Formula  Symmetry  Case  Functional  Remark  Result  experimental value
ScSbCr2O6  R3  -  optB86b-vdW  not the ground state  largest local spin magnetic moment μ<sub>spin</sub> 2.772 Bohr magnetons  -
Zr3Ir6Fe2Co  C2/m  -  GGA-PBEsol  -  average volume per atom 15 Å³/atom  -
PbGe<sub>2</sub>Si<sub>5</sub>  I-42m  -  vdW-DF-C09  -  lowest optical-branch frequency at the BZ center (negative for an imaginary mode) 66.60 cm^-1  -
ZnMg<sub>3</sub>Si<sub>2</sub>O<sub>8</sub>  Cm  -  GGA-PBEsol  -  lowest optical-branch frequency at the BZ center (negative for an imaginary mode) 71.58 cm^-1  -
HfLiNO  Pmmn  -  SevenNet-l3i5 (machine-learned potential)  without LO-TO splitting  top zone-centre optical mode 564 cm^-1  -
GaIn<sub>2</sub>Te<sub>2</sub>Se  P-3m1  ε<sub>biax</sub> = -1.5% in the (11-20) plane  LDA (VWN)  doubtful  density of electronic states g(E) within roughly 0.2 eV on either side of the Fermi level 0.411 states/eV per atom  -
MgBe<sub>3</sub>SeTe<sub>3</sub>  R3m  -  GFN1-xTB (tight binding)  -  average volume per atom 22 Å³/atom  -
anticotunnite Li<sub>2</sub>S  -  -  GGA-PBEsol  without LO-TO splitting  top zone-centre optical mode 471 cm^-1  Li2S (Fm-3m): highest zone-centre phonon 373 cm⁻¹ (powder, Raman spectroscopy)